Within PBE+U, EuSrSiS₄ (space group P2₁/m) is found to have a lattice parameter along the a axis of 6.621 angstrom, a b-axis lattice constant of 6.679 angstrom, a unit cell dimension c of 8.268 angstrom and a β (conventional cell) of 108.0 °.
Within PBE, Ag₆AlBi (space group Pmm2) is found to have a lattice parameter along the a axis of 4.713 angstrom, a b-axis lattice constant of 6.526 angstrom, a unit cell dimension c of 5.015 angstrom, a crystallographic density Dx of 9.508 g/cm3, an average nearest-neighbor distance of 2.884 angstrom and a shortest bond length from Al to its first coordination sphere of 2.870 angstrom.
Within PBE+U, maricite-type AgMnVO₄ is found to have a lattice parameter along the a axis of 9.770 angstrom, a b-axis lattice constant of 6.902 angstrom and a unit cell dimension c of 5.439 angstrom. Experimentally, it has a = 9.539, b = 6.813, c = 5.332 Å (single crystal, single-crystal X-ray diffraction, on the paper's own axes).
Within PBEsol, Sr₃Zr₃In₂N₂ (space group P4̄m2) (-1.2% biaxial strain in the (001) plane) is found to have a lattice parameter along the a axis of 4.717 angstrom, a unit cell dimension c of 9.630 angstrom, a crystallographic density Dx of 6.154 g/cm3, an average nearest-neighbor distance of 2.510 angstrom, a shortest bond length from In to its first coordination sphere of 3.198 angstrom and a largest In–ligand distance in the first coordination shell of 3.552 angstrom.
Ti₂CN (space group Pmm2) was studied in PBE, where its lattice parameter along the a axis equals 2.689 angstrom, its b-axis lattice constant equals 2.978 angstrom, its unit cell dimension c equals 5.154 angstrom, its crystallographic density Dx equals 4.898 g/cm3, its average nearest-neighbor distance equals 2.179 angstrom and its shortest bond length from N to its first coordination sphere equals 2.176 angstrom.
ScPb₂TaO₆ (space group Pmm2) (+1% biaxial strain in the (001) plane) was studied in PBEsol, where its lattice parameter along the a axis equals 4.072 angstrom, its b-axis lattice constant equals 5.826 angstrom, its unit cell dimension c equals 5.796 angstrom, its crystallographic density Dx equals 8.892 g/cm3, its average nearest-neighbor distance equals 2.083 angstrom and its shortest bond length from Pb to its first coordination sphere equals 2.286 angstrom.
A sheet of HfSSe was studied in LDA, where its lattice parameter along the a axis equals 3.619 angstrom, its b-axis lattice constant equals 6.254 angstrom, its average nearest-neighbor distance equals 2.542 angstrom, its thickness between the outermost atoms equals 3.188 angstrom, its shortest bond length from Se to its first coordination sphere equals 2.631 angstrom and its largest Se–ligand distance in the first coordination shell equals 2.647 angstrom.
Within PBEsol, MnFePd₃Ni₃ (space group P4̄m2) (-2% biaxial strain in the (001) plane) is found to have a lattice parameter along the a axis of 3.605 angstrom, a unit cell dimension c of 7.571 angstrom, a crystallographic density Dx of 10.23 g/cm3, an average nearest-neighbor distance of 2.537 angstrom, a shortest bond length from Pd to its first coordination sphere of 2.547 angstrom and a largest Pd–ligand distance in the first coordination shell of 2.706 angstrom.
ZrRuBi (space group P6̄2m) (at 2 GPa) was studied in PBEsol, where its lattice parameter along the a axis equals 6.883 angstrom, its unit cell dimension c equals 4.263 angstrom, its crystallographic density Dx equals 11.43 g/cm3 and its average nearest-neighbor distance equals 2.771 angstrom.
Ba₃SnS₅ (space group I4/mcm) (+2% biaxial strain in the (001) plane) was studied in PBEsol, where its lattice parameter along the a axis equals 8.525 angstrom, its unit cell dimension c equals 14.11 angstrom, its crystallographic density Dx equals 4.476 g/cm3, its average nearest-neighbor distance equals 2.735 angstrom, its shortest bond length from Sn to its first coordination sphere equals 2.363 angstrom and its largest Sn–ligand distance in the first coordination shell equals 2.363 angstrom.
Pb₂BiTaO₆ (space group Amm2) was studied in PBE, where its lattice parameter along the a axis equals 8.110 angstrom, its b-axis lattice constant equals 6.394 angstrom, its unit cell dimension c equals 6.906 angstrom, its crystallographic density Dx equals 8.350 g/cm3, its average nearest-neighbor distance equals 2.079 angstrom and its shortest bond length from Ta to its first coordination sphere equals 1.846 angstrom.
LaNiGa₂ (space group Cmmm) was studied in LDA, where its lattice parameter along the a axis equals 4.158 angstrom, its b-axis lattice constant equals 17.25 angstrom, its unit cell dimension c equals 4.150 angstrom, its crystallographic density Dx equals 7.519 g/cm3, its average nearest-neighbor distance equals 2.581 angstrom and its shortest bond length from Ni to its first coordination sphere equals 2.370 angstrom.
AuBiH₄ (space group Cmmm) (at 6 GPa) was studied in PBE+D3(BJ), where its lattice parameter along the a axis equals 6.204 angstrom, its b-axis lattice constant equals 6.637 angstrom, its crystallographic density Dx equals 10.05 g/cm3, its shortest bond length from Bi to its first coordination sphere equals 2.107 angstrom, its largest Bi–ligand distance in the first coordination shell equals 2.107 angstrom and its volume strain εV equals -10.70 %.
Within PBE, Pb₄S₃Se (space group R3̄m) (at 1.5 GPa) is found to have a lattice parameter along the a axis of 4.245 angstrom, a unit cell dimension c of 41.60 angstrom, a crystallographic density Dx of 7.703 g/cm3, an average nearest-neighbor distance of 2.992 angstrom, a shortest bond length from S to its first coordination sphere of 2.981 angstrom and a largest S–ligand distance in the first coordination shell of 2.984 angstrom.
Within PBEsol, ZnAl2S4 (space group Fd-3m) is found to have a lattice parameter along the a axis of 9.976 angstrom, a crystallographic density Dx of 3.313 g/cm3 and an average nearest-neighbor distance of 2.343 angstrom. Experiment gives it a = 9.988 Å (spinel, low-temperature form) and a density of 3.306 g/cm³ (spinel, X-ray density).
Within PBE, HfCo₄Al₈ (space group I4/mmm) is found to have a lattice parameter along the a axis of 8.414 angstrom and a unit cell dimension c of 5.062 angstrom.
YSc2InN4 (space group P2/m) was studied in r²SCAN, where its lattice parameter along the a axis equals 5.665 angstrom, its b-axis lattice constant equals 3.297 angstrom, its unit cell dimension c equals 5.725 angstrom, its crystallographic density Dx equals 5.771 g/cm3, its average nearest-neighbor distance equals 2.292 angstrom and its β (conventional cell) equals 109.8 °.
KSrCO₃F (space group P6̄m2) (-0.75% uniaxial strain along [0001]) was studied in PBEsol, where its lattice parameter along the a axis equals 5.243 angstrom, its unit cell dimension c equals 4.660 angstrom, its crystallographic density Dx equals 3.079 g/cm3, its average nearest-neighbor distance equals 1.822 angstrom, its shortest bond length from O to its first coordination sphere equals 1.298 angstrom and its largest O–ligand distance in the first coordination shell equals 1.298 angstrom. In experiments on unstrained KSrCO3F (P-6m2), a = 5.26, c = 4.696 Å.
Within PBEsol, Pb2GeSiO8 (space group Cmm2) (+1% biaxial strain in the (010) plane) is found to have a lattice parameter along the a axis of 6.598 angstrom, a b-axis lattice constant of 6.535 angstrom, a unit cell dimension c of 6.307 angstrom, a crystallographic density Dx of 7.855 g/cm3, an average nearest-neighbor distance of 1.901 angstrom and a shortest bond length from Ge to its first coordination sphere of 1.908 angstrom.
CoNiTi2O6 (space group R3) was studied in PBE+U, where its lattice parameter along the a axis equals 5.091 angstrom and its unit cell dimension c equals 13.98 angstrom.
Within PBE+D3(BJ), MoVS₄ (space group P6̄m2) is found to have a lattice parameter along the a axis of 3.143 angstrom, a unit cell dimension c of 11.82 angstrom, a crystallographic density Dx of 4.518 g/cm3, an average nearest-neighbor distance of 2.369 angstrom, a shortest bond length from V to its first coordination sphere of 2.342 angstrom and a largest V–ligand distance in the first coordination shell of 2.342 angstrom.
Within PBEsol, HfNbTi2O8 (space group P422) is found to have a lattice parameter along the a axis of 5.002 angstrom and a unit cell dimension c of 4.838 angstrom.
Within PBE+D3(BJ), InGa₇Se₈ (space group P3m1) (-3% biaxial strain in the (0001) plane) is found to have a lattice parameter along the a axis of 3.693 angstrom, a unit cell dimension c of 32.52 angstrom, a crystallographic density Dx of 5.338 g/cm3, an average nearest-neighbor distance of 2.468 angstrom, a shortest bond length from Se to its first coordination sphere of 2.453 angstrom and a largest Se–ligand distance in the first coordination shell of 2.594 angstrom.
Within PBEsol, TaNb₅N₆ (space group P6̄2m) (-0.8% biaxial strain in the (0001) plane) is found to have a lattice parameter along the a axis of 5.077 angstrom, a unit cell dimension c of 5.539 angstrom, a crystallographic density Dx of 9.797 g/cm3, an average nearest-neighbor distance of 2.180 angstrom, a shortest bond length from Ta to its first coordination sphere of 2.175 angstrom and a largest Ta–ligand distance in the first coordination shell of 2.175 angstrom.
Ni₆MoSi₆ (space group P6/mmm) was studied in PBE, where its lattice parameter along the a axis equals 4.877 angstrom, its unit cell dimension c equals 7.523 angstrom, its crystallographic density Dx equals 6.607 g/cm3 and its average nearest-neighbor distance equals 2.376 angstrom.
Within r²SCAN, HfRhGe (space group P-62m) (+0.75% biaxial strain in the (0001) plane) is found to have a lattice parameter along the a axis of 6.621 angstrom, a unit cell dimension c of 3.875 angstrom, a crystallographic density Dx of 11.99 g/cm3, an average nearest-neighbor distance of 2.612 angstrom, a shortest bond length from Ge to its first coordination sphere of 2.533 angstrom and a largest Ge–ligand distance in the first coordination shell of 2.810 angstrom. Measurements on unstrained HfRhGe (P-62m) find a = 6.591, c = 3.882 Å (X-ray powder diffraction).
Within PBE, hcp gold is found to have a lattice parameter along the a axis of 2.913 angstrom, a unit cell dimension c of 4.902 angstrom, a crystallographic density Dx of 18.16 g/cm3, an average nearest-neighbor distance of 2.913 angstrom, a shortest bond length from Au to its first coordination sphere of 2.913 angstrom and a largest Au–ligand distance in the first coordination shell of 2.972 angstrom. Measurements on it find a = 2.9, c = 4.88 Å (diffraction). Measurements on Au (Fm-3m) find a density of 19.32 g/cm³ (cast).
Ta₄MoC₅ (space group R3̄m) was studied in PBEsol, where its lattice parameter along the a axis equals 3.130 angstrom, its unit cell dimension c equals 38.23 angstrom, its crystallographic density Dx equals 13.52 g/cm3 and its average nearest-neighbor distance equals 2.207 angstrom.
Ta2SSe3 (space group R3m) was studied in PBE+D3(BJ), where its lattice parameter along the a axis equals 6.792 angstrom, its unit cell dimension c equals 18.61 angstrom, its crystallographic density Dx equals 8.456 g/cm3, its average nearest-neighbor distance equals 2.533 angstrom, its shortest bond length from S to its first coordination sphere equals 2.459 angstrom and its largest S–ligand distance in the first coordination shell equals 2.462 angstrom.
HfV₂C₂Si (space group P3m1) (-3.6% biaxial strain in the (0001) plane) was studied in PBE, where its lattice parameter along the a axis equals 2.988 angstrom, its unit cell dimension c equals 9.092 angstrom, its crystallographic density Dx equals 7.851 g/cm3, its average nearest-neighbor distance equals 2.168 angstrom, its shortest bond length from C to its first coordination sphere equals 1.996 angstrom and its largest C–ligand distance in the first coordination shell equals 2.199 angstrom.
PdNiSi₂ (space group Pmm2) (-1.5% uniaxial strain along [001]) was studied in PBEsol, where its lattice parameter along the a axis equals 3.186 angstrom, its b-axis lattice constant equals 3.308 angstrom, its unit cell dimension c equals 14.39 angstrom, its crystallographic density Dx equals 7.267 g/cm3, its average nearest-neighbor distance equals 2.317 angstrom and its shortest bond length from Pd to its first coordination sphere equals 2.372 angstrom.
Within PBEsol, Pt₅InP (space group P4/mmm) is found to have a lattice parameter along the a axis of 3.950 angstrom, a unit cell dimension c of 6.978 angstrom, a crystallographic density Dx of 17.10 g/cm3, an average nearest-neighbor distance of 2.535 angstrom, a shortest bond length from In to its first coordination sphere of 2.793 angstrom and a largest In–ligand distance in the first coordination shell of 2.862 angstrom. As measured, it has a = 3.947, c = 6.974 Å (tetragonal 1-5-1 layered structure, 300 K, synchrotron powder XRD).